Computed values

Zn4MgHgS4Se2 [#8] | PBE | hole mass (harmonic mean over directions) 0.411 m_e | energy of mixing from HgZn5S4Se2 and HgMg5S4Se2 in the Cm structure 4.895 meV/atom
3R-MoS2 [R3m] | LDA | hole mass (harmonic mean over directions) 0.732 m_e [experiment: MoS2 (2H, P63/mmc): hole mass = 0.8 m_e (in the basal plane, 20 K, ARPES)]
InAlSc2N4 [#65] | optB88-vdW | hole mass (harmonic mean over directions) 0.286 m_e | shear modulus (Hill average) 134.2 GPa | Young's modulus (Hill average) 325.6 GPa | highest zone-centre vibration of the computed cell 638.7 cm⁻¹ | energy of mixing from Sc3InN4 and Al3InN4 in the Cmmm structure 31.77 meV/atom
SrPbHfTiO6 [Pmmm] | PBEsol | hole mass (harmonic mean over directions) 0.484 m_e | highest zone-centre vibration of the computed cell 815.0 cm⁻¹